DFT results

We ran HSE06 on SrCu4Ga4 (I4/m) (remark: doubtful: it includes the strain energy of another functional's geometry) and found that its heat of formation is -0.2 eV/atom.

When a sheet of Li2PtBr6 (P-31m) (1 layer) is calculated with r2SCAN+D3(BJ), the heat of formation is -1.1 eV/atom.

When CdSe (P63mc) is measured, the formation enthalpy is -144.4 kJ/mol (298 K, third-law analysis of optical vapour pressures and published emf data). When CdSe (P42/mnm) is calculated with r2SCAN, the heat of formation is -0.7 eV/atom.

When UWC2 (Pnma) is calculated with PBEsol+SOC (remark: doubtful: it includes the strain energy of another functional's geometry), the heat of formation is -0.4 eV/atom.

When EuSeO3Cl (Pnma) is calculated with PBEsol, the heat of formation is -1.8 eV/atom.

We ran OFR2 on Zr4AuGaN2 (P-6m2) (remark: doubtful: it includes the strain energy of another functional's geometry) and found that its heat of formation is -1.3 eV/atom.

When Co3Ni3In2 (Fmmm) is calculated with r2SCAN (remark: doubtful: it includes the strain energy of another functional's geometry), the heat of formation is 0.1 eV/atom.

We ran r2SCAN+SOC on Ag7Au2Cu (Pm) (remark: doubtful: it includes the strain energy of another functional's geometry) and found that its heat of formation is 0.0 eV/atom.

We ran PBEsol on Rb2TiSb2 (Ibam) and found that its heat of formation is -0.4 eV/atom.

We ran LDA on Mg12Zn2In3Ga (P-6) and found that its heat of formation is -0.1 eV/atom.

We ran SCAN+rVV10 on PtTa2S6 (C2/m) (remark: doubtful: it includes the strain energy of another functional's geometry) and found that its heat of formation is -1.0 eV/atom.

We ran PBEsol on Mg8Ru3RhIr2Au2 (Pm) and found that its heat of formation is -0.2 eV/atom.

When V2MoWPd8 (I4/mmm) is calculated with OFR2 (remark: doubtful: it includes the strain energy of another functional's geometry), the heat of formation is -0.2 eV/atom.

We ran PBEsol on Sn6AsTe3S2 (C2/m) and found that its heat of formation is -0.3 eV/atom.

We ran PBEsol on Cd4SSe2Te (Amm2) and found that its heat of formation is -0.5 eV/atom.

We ran PET-OMat-S (machine-learned potential) on Sc2ZrTaNi8Ga4 (Imm2) and found that its heat of formation is -0.5 eV/atom.